Calculated properties

compound & symmetry & case & method & result & expt. \\
\hline
Y$_2$O$_2$Se (yttrium oxyselenide) & P$\bar{3}$m1, #164 & - & DFT-r2SCAN & unit-cell edge length a 3.832 Å; cell length c 6.805 Å; mass density 5.540 g/cm3; mean nearest-neighbor separation 2.415 Å; shortest bond length from O to its first coordination sphere 2.276 Å; d$_{max}$ from O to its first coordination shell 2.284 Å & - \\
AuGeAs2 & C2/m & at 20 GPa & DFT-r2SCAN & unit-cell edge length a 10.86 Å; b lattice parameter 3.515 Å; cell length c 3.771 Å; mass density 10.33 g/cm3; mean nearest-neighbor separation 2.479 Å; shortest bond length from Ge to its first coordination sphere 2.578 Å & - \\
Ba$_2$BeN$_2$ & I4/mmm, #139 & - & DFT-r2SCAN & unit-cell edge length a 4.104 Å; cell length c 12.14 Å; mass density 5.062 g/cm3; mean nearest-neighbor separation 2.006 Å; shortest bond length from N to its first coordination sphere 1.543 Å; d$_{max}$ from N to its first coordination shell 1.543 Å & - \\
ScInSb$_2$S$_6$ & R3m, #160 & +1.5% (0001) biaxial strain & r2SCAN+rVV10 & unit-cell edge length a 3.877 Å; cell length c 54.32 Å; mass density 4.196 g/cm3; mean nearest-neighbor separation 2.636 Å; shortest bond length from Sc to its first coordination sphere 2.504 Å; d$_{max}$ from Sc to its first coordination shell 2.789 Å & - \\
BaAg2SnS3Se & P1 & - & DFT-HSE06 & unit-cell edge length a 6.494 Å; b lattice parameter 6.529 Å; cell length c 6.563 Å; mass density 5.074 g/cm3; mean nearest-neighbor separation 2.551 Å; average nearest-neighbor distance around Ag (CN = 5) 2.803 Å & - \\
MgY$_4$Ga$_3$ & P4/mmm, #123 & - & DFT-r2SCAN & unit-cell edge length a 5.102 Å; cell length c 7.236 Å; mass density 5.194 g/cm3; mean nearest-neighbor separation 3.112 Å & - \\
SrTa$_2$O$_6$ (strontium metatantalate) & P4/mmm, #123 & - & DFT-r2SCAN & unit-cell edge length a 3.932 Å; cell length c 7.968 Å; mass density 7.351 g/cm3; mean nearest-neighbor separation 2.047 Å & - \\
Mg$_2$CdHgZn$_2$Te$_6$ & P2, #3 & -2.4% (001) biaxial strain & DFT-HSE06 & unit-cell edge length a 4.440 Å; b lattice parameter 9.942 Å; cell length c 7.703 Å; mass density 6.144 g/cm3; mean nearest-neighbor separation 2.747 Å; shortest bond length from Mg to its first coordination sphere 2.776 Å & - \\
Ge3Si2C & P3m1 & - & DFT-r2SCAN & unit-cell edge length a 3.718 Å; cell length c 9.112 Å; mass density 4.355 g/cm3; mean nearest-neighbor separation 2.163 Å; shortest bond length from Si to its first coordination sphere 1.889 Å; d$_{max}$ from Si to its first coordination shell 2.401 Å & - \\
CaMgSeS & Amm2, #38 & - & DFT-HSE06 & unit-cell edge length a 5.655 Å; b lattice parameter 4.173 Å; cell length c 16.24 Å; mass density 3.040 g/cm3; mean nearest-neighbor separation 2.589 Å; shortest bond length from Ca to its first coordination sphere 2.745 Å & - \\
SiC (silicon carbide) & P3m1, #156 & - & DFT-HSE06 & unit-cell edge length a 3.073 Å; cell length c 12.57 Å; mass density 3.238 g/cm3; mean nearest-neighbor separation 1.882 Å; shortest bond length from C to its first coordination sphere 1.881 Å; d$_{max}$ from C to its first coordination shell 1.890 Å & SiC (alpha, P63mc): density = 3.15 g/cm³ (single crystal) \\
GaGeTe (gallium germanium telluride) & C2/m, #12 & +1.5% uniaxial deformation along [100] & r2SCAN+rVV10 & unit-cell edge length a 7.122 Å; b lattice parameter 4.037 Å; cell length c 11.89 Å; mass density 5.354 g/cm3; mean nearest-neighbor separation 2.504 Å; shortest bond length from Ge to its first coordination sphere 2.426 Å & unstrained GaGeTe (rhombohedral, R-3m): density = 5.46 g/cm³ (calculated from lattice parameters, X-ray) \\
Sr$_3$PbSe$_4$ & P4/mmm, #123 & +1% (001) biaxial strain & DFT-r2SCAN & unit-cell edge length a 4.462 Å; cell length c 12.49 Å; mass density 5.250 g/cm3; mean nearest-neighbor separation 3.113 Å; shortest bond length from Sr to its first coordination sphere 3.097 Å; d$_{max}$ from Sr to its first coordination shell 3.155 Å & - \\
BaTa$_2$As$_2$O$_{11}$ & R$\bar{3}$m, #166 & +2.4% (11$\bar{2}$0) biaxial strain & DFT-r2SCAN & unit-cell edge length a 5.537 Å; cell length c 29.65 Å; mass density 5.323 g/cm3; mean nearest-neighbor separation 1.829 Å; d$_{max}$ from O to its first coordination shell 1.902 Å; strain perpendicular to the (11$\bar{2}$0) plane -1.343 % & - \\
ScCuSi & P6$_3$/mmc, #194 & - & DFT-r2SCAN & unit-cell edge length a 4.037 Å; cell length c 6.749 Å; mass density 4.761 g/cm3; mean nearest-neighbor separation 2.513 Å; shortest bond length from Sc to its first coordination sphere 2.878 Å; d$_{max}$ from Sc to its first coordination shell 2.878 Å & ScCuSi (TiNiSi type, Pnma): density = 4.81 g/cm³ (X-ray density, X-ray diffraction) \\
ordered In$_{0.5}$Al$_{0.5}$P$_{0.5}$Sb$_{0.5}$ & Pmm2, #25 & - & DFT-r2SCAN & unit-cell edge length a 4.212 Å; b lattice parameter 4.285 Å; cell length c 6.040 Å; mass density 4.486 g/cm3; mean nearest-neighbor separation 2.530 Å; shortest bond length from Sb to its first coordination sphere 2.640 Å & - \\
ZnInGaSe4 & I-4 & - & DFT-r2SCAN & unit-cell edge length a 5.643 Å; cell length c 11.31 Å; mass density 5.216 g/cm3; mean nearest-neighbor separation 2.457 Å & - \\
PbSe$_2$ (lead diselenide) & I4/mcm, #140 & under 1.5 GPa & DFT-r2SCAN & unit-cell edge length a 6.427 Å; cell length c 7.707 Å; mass density 7.618 g/cm3; mean nearest-neighbor separation 2.637 Å; shortest bond length from Pb to its first coordination sphere 3.171 Å; d$_{max}$ from Pb to its first coordination shell 3.171 Å & PbSe2 (I4/mcm) at ambient pressure: a = 6.427, c = 7.703 Å (powder X-ray diffraction) \\
3R-molybdenum ditelluride & - & -1.5% (0001) biaxial strain & r2SCAN+rVV10 & unit-cell edge length a 3.497 Å; cell length c 21.61 Å; mass density 7.644 g/cm3; mean nearest-neighbor separation 2.714 Å; shortest bond length from Mo to its first coordination sphere 2.714 Å; d$_{max}$ from Mo to its first coordination shell 2.715 Å & unstrained MoTe2 (P63/mmc): density = 7.7 g/cm³ \\
MgHgTe2 & Pmn21 & at 2 GPa & DFT-HSE06 & unit-cell edge length a 4.553 Å; b lattice parameter 9.038 Å; cell length c 6.406 Å; mass density 6.048 g/cm3; mean nearest-neighbor separation 2.763 Å; shortest bond length from Hg to its first coordination sphere 2.797 Å & - \\
HfZr$_2$S$_2$Se$_4$ & P3m1, #156 & - & r2SCAN+D3(BJ) & unit-cell edge length a 3.734 Å; cell length c 18.23 Å; mass density 5.587 g/cm3; mean nearest-neighbor separation 2.625 Å; shortest bond length from Zr to its first coordination sphere 2.562 Å; d$_{max}$ from Zr to its first coordination shell 2.693 Å & - \\
CaAlGeH & P3m1, #156 & - & DFT-r2SCAN & unit-cell edge length a 4.146 Å; cell length c 4.765 Å; mass density 3.294 g/cm3; mean nearest-neighbor separation 2.085 Å & - \\
NiAgCu$_3$ & Imm2, #44 & +3% (001) biaxial strain & DFT-r2SCAN & unit-cell edge length a 2.785 Å; b lattice parameter 3.400 Å; cell length c 13.37 Å; mass density 9.369 g/cm3; mean nearest-neighbor separation 2.490 Å; shortest bond length from Ag to its first coordination sphere 2.665 Å & - \\
K2NiF4-type barium orthostannate & - & - & DFT-HSE06 & unit-cell edge length a 4.154 Å; cell length c 13.26 Å; mass density 6.637 g/cm3; mean nearest-neighbor separation 2.229 Å & a = 4.146, c = 13.29 Å (powder X-ray diffraction); Ba2SnO4 (I4/mmm): density = 6.4 g/cm³ (nanostructure, experimental, nanocrystalline powder, hydrostatic in toluene) \\